Simulation summary

[MS2] Ti3AuN (P63/mmc): V/N = 14 Å^3/atom
[DFT-HSE06] Ti₂ZnN MAX phase, -1% biaxial strain in the (0001) plane: V/N = 13 Å^3/atom
[r2SCAN+rVV10] orthorhombic MgGeZn₂S₄ (Pmm2, orthorhombic): V/N = 24 Å^3/atom
[optB86b-vdW] orthorhombic PbPtO₄ (Cmmm, orthorhombic): V/N = 13 Å^3/atom
[DFT-PBEsol] triclinic K₄H₄TeS₃ (P1, triclinic): V/N = 22 Å^3/atom
[PET-OMAD-S (machine-learned potential)] AlB3N4 (P-4m2), at 12 GPa: V/N = 7 Å^3/atom
[r2SCAN+D4] tetragonal CsCdCl₂Br (P4/mmm, tetragonal): V/N = 30 Å^3/atom
[r2SCAN+rVV10] α-GeSe (Pnma), +1% uniaxial strain along [010]: V/N = 24 Å^3/atom [expt.: unstrained GeSe (Pnma): volume = 22.57 Å³/atom (diffraction)]